Computed values

r2SCAN run on monoclinic bismuth orthotantalate (space group C2/c) finished: elastic shear modulus = 62 GPa, modulus of elasticity = 163 GPa
r2SCAN run on tetragonal HfPd₂Ag (space group I4/mmm) finished: V/N = 16.4 Å³ per atom
the study of a defect (r2SCAN+rVV10, against HSE06's band edges) run on orthorhombic CuHgBe₂GaTe₅ (space group C222₁), H in an interstitial position finished: ΔHf of the defect at EF = E_VBM + Eg/2 in its most favorable growth limit = 1.44 eV
r2SCAN+rVV10 run on (001) tetragonal manganese monotelluride surface (space group P4/nmm) finished: ionization potential = 5.41 eV [measured: MnTe (P63mc): ionisation energy = 5 eV (film, UPS work function plus XPS valence-band maximum)]
r2SCAN run on SrZn3Al2 (space group Cmmm) finished: magnetization M = 0.00 μB per atom
r2SCAN+U run on trigonal NiTiTeO₆ (space group P3̄1c) finished: magnetization M = 0.00 μB per atom
PBEsol run on NaSr4B3N6 (space group Im-3m) finished: V/N = 15.0 Å³ per atom [measured: volume = 15.48 Å³/atom (diffraction)]
PET-MAD corrected by r2SCAN+U, by classical dynamics run on tetragonal TiSnO₃, element: O, temperature: 1200, vacancies: 2 (remark: from simulated cells that differ widely) finished: log10 of the O tracer diffusion coefficient (or its upper bound) at 1200 K with 2% O vacancies, from MD with a DFT-corrected potential = -7.60 cm²/s, log₁₀ σ_O (ionic, 1200 K, 2% of O sites vacant, value or upper limit) = -1.78 log₁₀ of S/cm, activation energy for O diffusion with 2% O vacancies from MD with a DFT-corrected potential = 1.11 eV
r2SCAN+U run on CuCrO4 (space group Cmcm), (010) surface, on: cation finished: cation-site H₂O adsorption energy = -0.76 eV, cation-site NH₃ adsorption energy = -0.94 eV, relative energy of adsorption ΔEad(H₂O) − ΔEad(NH₃) at a surface metal or metalloid ion = 0.18 eV
r2SCAN run on tetragonal Cs₃SiF₇ (space group P4/mbm) finished: compression modulus = 27 GPa
r2SCAN run on hexagonal Th₆PtCd₂ (space group P6̄2m) finished: V/N = 28.8 Å³ per atom
r2SCAN+rVV10 run on (001) triclinic Pb₂Bi₂₃MnThTeSe₁₈S₃ surface (space group P1) finished: surface formation energy = 0.21 J/m2